TM run on tetragonal YRu₄Si₆ [I4̄2m], ε = -4.5% along [110], all other strain components zero finished: average DOS within approximately ±0.4 eV of the Fermi level = 0.338 states/eV per atom
PET-OMat-S (machine-learned potential) run on hexagonal SrNiO₃ [P6₃mc], -2.25% biaxial strain in (112̄0), no Poisson relaxation finished: strain energy = 7.730 meV atom⁻¹, average of the two in-plane principal stresses (tension taken as positive) = -4.783 GPa
MACE-MPA-0 (machine-learned potential) run on W2PtAl3 [R-3m] finished: bulk modulus = 275 GPa
HISS run on tetragonal YRh₂GeP [I4mm] finished: average volume per atom = 16.0 Å^3/atom
rev-vdW-DF2 run on rhombohedral SnS₂ [R3̄m] finished: average volume per atom = 23.0 Å^3/atom
PBEsol run on tetragonal HfZrCN [P4mm] finished: average DOS within approximately ±0.2 eV of the Fermi level = 0.207 states/eV per atom
TPSSh run on orthorhombic ordered Cd₀.₅Mg₀.₅S [Cmc2₁] finished: theoretical bandgap = 2.05 eV
r²SCAN+D3(BJ) run on orthorhombic SeO₃ [Cmcm] finished: average volume per atom = 18.9 Å^3/atom [measured: SeO3 (P-421c): volume 15.32 Å³/atom (diffraction)]
HSE06 run on FeSi-type CrGe (remark: doubtful: the cell isn't fully relaxed) finished: average DOS within approximately ±0.2 eV of the Fermi level = 0.236 states/eV per atom, DOS spin polarization near E_F = -56.83 %, largest local spin magnetic moment μ_spin = 3.136 μ_B
r²SCAN run on orthorhombic B₅N₄As [Imm2] finished: theoretical bandgap = 0.00 eV
LDA run on trigonal TiMoCo₈Al₂ [P3m1] (remark: doubtful: it includes the strain energy of another functional's geometry) finished: ΔH_f = -0.26 eV per atom
r²SCAN run on La2CoCrO6 [R-3] finished: net spin moment = 0.30 μB per atom
HSE06+BSE run on CaBePH [P3m1] finished: index of refraction n at a wavelength of 589 nm accounting for electron-hole attraction = 3.306
PBE0 run on triclinic Li₂InAlSSe₃ [P1] finished: absorption edge at α = 10 μm⁻¹ = 4.538 eV, reflectivity at 589 nm = 14.16 %, n at 589 nm = 2.207, extinction coefficient κ (λ = 589 nm) = 0.000, n at 193 nm = 2.615, extinction coefficient κ (λ = 193 nm) = 0.987
rVV10 run on As2TeSeBr2 [P1] finished: average volume per atom = 29.0 Å^3/atom
PBEsol run on rhombohedral Hf₂NbCo₉ [R3̄m], lattice fixed to that of Hf₂ZrCo₉ finished: average DOS within approximately ±0.4 eV of the Fermi level = 1.438 states/eV per atom
r²SCAN run on rhombohedral CSi₅ [R32] finished: G_VRH = 83.87 GPa, VRH-averaged elastic modulus E = 199.8 GPa, elastic constant C11 = 250.1 GPa, elastic constant C12 = 68.62 GPa, elastic constant C13 = 20.90 GPa
r²SCAN0 run on orthorhombic LaLu₂TaO₇ [Cmcm], under biaxial strain of +1.5% in the (001) plane finished: theoretical smallest valence-to-conduction band gap at the same k-point = 6.365 eV, median energy of optical excitations = 11.63 eV
r²SCAN run on trigonal TaFeAgO₆ [P312], lattice fixed to that of TaRuAgO₆ finished: mean nearest-neighbour distance = 1.945 angstrom, mean distance between the iron site and the 6 closest atoms = 1.881 angstrom
r²SCAN run on Na2PbGe2Te4 [C2/m] finished: calculated density = 5.573 g/cm^3, mean nearest-neighbour distance = 2.922 angstrom, cell parameter a = 17.23 angstrom, b = 4.182 angstrom, cell parameter along the c axis = 8.566 angstrom, β (conventional cell) = 118.6 deg
HSEsol run on monoclinic InLu₅N₆ [C2/m] finished: theoretical smallest valence-to-conduction band gap at the same k-point = 2.427 eV
r²SCANh run on MgCd2Hg2Te5 [I-4m2], +1% uniaxial strain along [001] finished: theoretical smallest valence-to-conduction band gap at the same k-point = 1.048 eV
HSE06+D3(BJ) run on NbMo3Se6Te2 [P3m1], at 2 GPa finished: theoretical bandgap = 0.00 eV
PBEsol run on orthorhombic Mg₃LuTe₄ [Cmmm] finished: calculated density = 5.928 g/cm^3, mean nearest-neighbour distance = 2.969 angstrom, cell parameter a = 8.552 angstrom, b = 11.96 angstrom, cell parameter along the c axis = 4.153 angstrom, mean distance between the lutetium site and the 6 closest atoms = 3.012 angstrom